Computed values

r²SCAN predicts that a Bi_{Ge} center (site 1 of 5) in monoclinic Sn3Si3CGe5 [Cm, monoclinic] (substitution level 1/15) has a lattice constant a of 13.26 Å, a lattice constant b of 4.041 Å, a lattice constant c of 11.37 Å, a mean distance from the doped site to its 4 nearest neighbours of 2.770 Å and a change in volume per atom of 2.064 %.
r²SCAN gives rhombohedral K2MnGeF6 [R-3, rhombohedral] a lattice constant a of 6.074 Å and a lattice constant c of 14.55 Å.
r²SCAN predicts that a Cd_{La} center (next to 3 H) in hexagonal La2Se2HF [P-6m2, hexagonal] (substitution level 1/8) has a lattice constant a of 4.166 Å, a lattice constant c of 8.174 Å, a mean distance from the doped site to its 3 nearest neighbours of 2.057 Å and a change in volume per atom of -0.470 %.
r²SCAN gives TlAsTe2 [R3m] a lattice constant a of 4.207 Å and a lattice constant c of 24.48 Å.
r²SCAN predicts that rhombohedral Hf4Zr3Ti3Rh2 [R-3m, rhombohedral] has a lattice constant a of 5.732 Å, a lattice constant c of 24.72 Å, a density of 9.470 g/cm³, a mean distance to the nearest neighbour of 2.730 Å and a mean distance from Rh to its 6 nearest neighbours of 2.643 Å.
r²SCAN predicts that a N_{O} center in orthorhombic H2MnOCl2 [Pnma, orthorhombic] (substitution level 1/8) has a lattice constant a of 9.000 Å, a lattice constant b of 3.667 Å, a lattice constant c of 11.56 Å, a mean distance from the doped site to its 2 nearest neighbours of 1.022 Å and a change in volume per atom of -0.496 %.
r²SCAN predicts that orthorhombic K3AuSn4 [Pmmn, orthorhombic] has a lattice constant a of 7.016 Å, a lattice constant b of 12.60 Å and a lattice constant c of 6.582 Å.
r²SCAN predicts that tetragonal RhAu2Zn3 [P4/mmm, tetragonal] has a lattice constant a of 3.030 Å, a lattice constant c of 9.719 Å, a density of 12.90 g/cm³, a mean distance to the nearest neighbour of 2.661 Å and a shortest distance between two atoms of 2.582 Å.
PBEsol gives NaHgPS4 [I-4] a lattice constant a of 6.341 Å, a lattice constant c of 9.161 Å, a density of 3.451 g/cm³, a mean distance to the nearest neighbour of 2.220 Å and a shortest distance between two atoms of 2.054 Å.
r²SCAN predicts that a Tl_{Ga} center in trigonal BaCaZn2Ga2 [P-3m1, trigonal] (substitution level 1/8) has a lattice constant a of 4.610 Å, a lattice constant c of 8.033 Å, a mean distance from the doped site to its 3 nearest neighbours of 2.780 Å and a change in volume per atom of 1.725 %.
r²SCAN predicts that an Ag_{Sn} center in cassiterite (SnO2) (substitution level 1/8) has a lattice constant a of 4.782 Å, a lattice constant c of 3.186 Å, a mean distance from the doped site to its 6 nearest neighbours of 2.072 Å and a change in volume per atom of 0.472 %.
r²SCAN predicts that scandium-site vanadium (next to 4 As and 2 S) in orthorhombic Sc4As3S [Cmmm, orthorhombic] (substitution level 1/16) has a lattice constant a of 7.647 Å, a lattice constant b of 10.80 Å, a lattice constant c of 3.821 Å, a mean distance from the doped site to its 6 nearest neighbours of 2.670 Å and a change in volume per atom of -0.551 %.
r²SCAN predicts that orthorhombic Cd3HgSe2Te2 [Amm2, orthorhombic] has a lattice constant a of 4.504 Å, a lattice constant b of 9.001 Å and a lattice constant c of 12.66 Å.
r²SCAN gives a Ni_{Si} center in orthorhombic Co2Si (substitution level 1/8) a lattice constant a of 4.833 Å, a lattice constant b of 3.719 Å, a lattice constant c of 7.027 Å, a mean distance from the doped site to its 10 nearest neighbours of 2.400 Å and a change in volume per atom of 0.840 %.
r²SCAN predicts that a Co_{Ni} center (next to 2 In, 8 Ni and 2 Ta) in tetragonal TaNi6In [P4/mmm, tetragonal] (substitution level 1/24) has a lattice constant a of 3.668 Å, a lattice constant c of 7.287 Å, a mean distance from the doped site to its 12 nearest neighbours of 2.584 Å and a change in volume per atom of -0.080 %.
r²SCAN predicts that an Ag_{Ir} center in tetragonal MoIr2Al [P4/mmm, tetragonal] (substitution level 1/16) has a lattice constant a of 2.845 Å, a lattice constant c of 7.021 Å, a mean distance from the doped site to its 12 nearest neighbours of 2.776 Å and a change in volume per atom of 0.838 %.
PBEsol predicts that tetragonal Sr2AlNbO6 [I4/m, tetragonal] has a lattice constant a of 5.486 Å and a lattice constant c of 7.774 Å.
r²SCAN predicts that In substituting for Al (site 1 of 2) in Al4Zr2C5 [C2/m] (1 in 12) has a lattice constant a of 5.830 Å, a lattice constant b of 3.366 Å, a lattice constant c of 13.90 Å, a mean distance from the doped site to its 4 nearest neighbours of 2.195 Å and a change in volume per atom of 2.228 %.
r²SCAN predicts that a Pb_{V} center in scheelite-type LuVO4 [I41/a, tetragonal] (substitution level 1/4) has a lattice constant a of 5.083 Å, a lattice constant c of 10.98 Å, a mean distance from the doped site to its 4 nearest neighbours of 2.046 Å and a change in volume per atom of 4.537 %.
r²SCAN predicts that rhombohedral MgZn4O5 [R3m, rhombohedral] has a lattice constant a of 3.228 Å and a lattice constant c of 39.44 Å.
r²SCAN predicts that an Au_{W} center in hP12-WB2 [P63/mmc, hexagonal] (substitution level 1/16) has a lattice constant a of 3.017 Å, a lattice constant c of 14.06 Å, a mean distance from the doped site to its 10 nearest neighbours of 2.488 Å and a change in volume per atom of 1.149 %.
PBEsol gives rhombohedral Co4Pd [R-3m, rhombohedral] a lattice constant a of 2.539 Å, a lattice constant c of 30.69 Å, a density of 9.950 g/cm³, a mean distance to the nearest neighbour of 2.440 Å and a shortest distance between two atoms of 2.415 Å.
r²SCAN predicts that a B_{C} center (3-fold site) in monoclinic Y2Cr2C3 [C2/m, monoclinic] (substitution level 1/12) has a lattice constant a of 10.38 Å, a lattice constant b of 3.414 Å, a lattice constant c of 5.550 Å, a mean distance from the doped site to its 3 nearest neighbours of 2.013 Å and a change in volume per atom of 1.094 %.
r²SCAN predicts that Ga2O3 [R3m] has a lattice constant a of 3.151 Å and a lattice constant c of 17.90 Å.
r²SCAN gives trigonal KAgReCl6 [P312, trigonal] a lattice constant a of 6.777 Å, a lattice constant c of 6.539 Å, a density of 3.486 g/cm³, a mean distance to the nearest neighbour of 2.497 Å and a mean distance from Cl to its nearest neighbour of 2.369 Å.
r²SCAN predicts that a Bi_{Co} center in tetragonal CoSn2 [I4/mcm, tetragonal] (substitution level 1/8) has a lattice constant a of 6.445 Å, a lattice constant c of 5.665 Å, a mean distance from the doped site to its 10 nearest neighbours of 3.016 Å and a change in volume per atom of 8.851 %.
PBEsol predicts that Au substituting for Ni in MnFePtNi [Imm2] (1 in 8) has a lattice constant a of 3.643 Å, a lattice constant b of 3.680 Å, a lattice constant c of 7.380 Å, a mean distance from the doped site to its 12 nearest neighbours of 2.672 Å and a change in volume per atom of 2.429 %.
r²SCAN predicts that monoclinic Zn4SSe3 [Cm, monoclinic] has a lattice constant a of 13.12 Å, a lattice constant b of 3.957 Å and a lattice constant c of 6.854 Å.
r²SCAN+D3(BJ) predicts that rhombohedral TiP2S6 [R3, rhombohedral] has a lattice constant a of 5.994 Å and a lattice constant c of 19.04 Å.
r²SCAN gives an In_{Sn} center in orthorhombic Ca2SnO4 [Imma, orthorhombic] (substitution level 1/4) a lattice constant a of 6.509 Å, a lattice constant b of 6.637 Å, a lattice constant c of 9.552 Å, a mean distance from the doped site to its 6 nearest neighbours of 2.202 Å and a change in volume per atom of 0.730 %.
r²SCAN predicts that Sn substituting for Pd in B2 PdAl [Pm-3m] (12.5% Sn) has a lattice constant a of 3.098 Å, a mean distance from the doped site to its 8 nearest neighbours of 2.788 Å and a change in volume per atom of 4.570 %.
HSE06+D3 gives ε-InSe a lattice constant a of 4.029 Å and a lattice constant c of 17.14 Å. As measured, it has a = 4.005, c = 16.64 Å (X-ray diffraction).